PBEsol run on S₃SnSr₂ (C2/c) finished: calculated band gap = 1.75 eV
vdW-DF-cx run on Sc4CGa2 (I4/mmm) finished: calculated band gap = 0.00 eV
MS1 run on BaMoAsO6 (P-31c) finished: calculated band gap = 0.48 eV
rev-vdW-DF2 run on Se₃Zr (Cmcm), 1 GPa finished: calculated band gap = 0.00 eV; vs observed: Se3Zr (P21/m): optical gap 1.1 eV (for indirect transitions, at room temperature, from a Tauc plot of absorption, on a single crystal)
PBEsol+D3(BJ) run on Ag2ZnGa2S5 (Cm), -1.5% biaxial strain in the (001) plane finished: calculated band gap = 0.51 eV
HISS run on FeNiPt₂ (P4/mmm), +1.5% equibiaxial strain in (001), other strain components zero finished: calculated band gap = 0.00 eV
r2SCAN-L run on Mo₃Nb₄Ru (Pmmm), +1% isotropic strain within the (001) plane finished: calculated band gap = 0.00 eV
r2SCAN+rVV10 run on InVO4 (Cmcm) finished: calculated band gap = 3.58 eV
r2SCAN run on Al5P2AsSb2 (R3m), R3m order with 43% unlike pairs finished: calculated band gap = 0.81 eV
HISS run on SiH3BrClF (Pnma) finished: calculated band gap = 4.47 eV
HSE06 run on InN₅Sc₃Y (Imm2) finished: calculated band gap = 1.62 eV
rSCAN run on zinc-blende SrO (F-43m) finished: calculated band gap = 2.77 eV; vs observed: SrO (Fm-3m): band gap 5.8 eV
PBEsol0 run on C₇H₃F₂As (P2₁/m) finished: calculated band gap = 3.69 eV
PBEsol run on Cu7Ag (P-6m2), -0.75% biaxial strain in the (10-10) plane finished: calculated band gap = 0.00 eV
optPBE-vdW run on Na₂PS₂ScSe₂ (P2/m) finished: calculated band gap = 0.87 eV
LDA run on MgO₄Zn₃ (Pm) finished: calculated band gap = 1.27 eV; vs observed: MgO4Zn3 (alloy, P63mc): band gap 3.83 eV (film, optical absorption)